KBaF3 in #221 by GW (G0W0@PBE) → calculated Eg 7.56 eV
GaAlN2 in P3m1, P3m1 order with 17% unlike pairs by HSE06@PBE → calculated Eg 3.93 eV
KAsO2 in Pbcm, +2% biaxial strain in the (100) plane, other dimensions held by PBE0@PBE → calculated Eg 5.88 eV
InAlN2 in P3m1 by PBE0 → calculated Eg 2.77 eV [experimental value: Al0.5In0.5N (alloy, wurtzite, P63mc): optical gap = 2.56 eV (film, sputtered on sapphire, degenerate n-type 10^20-10^21 cm-3, Burstein-Moss shifted)]
Pb2Si4C3Ge3 in #156, under 0.5 GPa pressure by rev-vdW-DF2 → calculated Eg 0.00 eV
SnSSe in #156, +2.4% (0001) biaxial strain, out-of-plane dimension fixed by PBE0@PBE → calculated Eg 1.90 eV [experimental value: SnSSe (alloy, P-3m1): band gap = 1.59 eV (nanostructure, diffuse reflectance)]
Pt2NiCu3 in #8, -3% equibiaxial strain in (001) by DFT (PBEsol) → calculated Eg 0.00 eV
ZrPdSi2 in #31, under uniaxial strain of -1% in the [001] direction by DFT (PBEsol) → calculated Eg 0.00 eV
In2TeS in Ima2, +2.25% shear strain between [100] and [010] by optB88-vdW (remark: doubtful: so small a gap may close between the k-points) → calculated Eg 0.08 eV
strontium dialuminate (SrAl4O7) in #15, under uniaxial strain of -1.2% in the [100] direction by HSE06@PBE → calculated Eg 5.60 eV [experimental value: SrAl4O7 (C2/c): optical gap = 5.11 eV (powder, doped with 15% Dy3+, combustion synthesis, UV absorption)]
T1-phase NaNbO3 in Cmcm by DFT (r2SCAN) → calculated Eg 2.23 eV [experimental value: NaNbO3 (Pbcm): band gap = 3.4 eV (approximate typical value)]
PbGeSiO6 in #3 by r2SCAN0 → calculated Eg 4.06 eV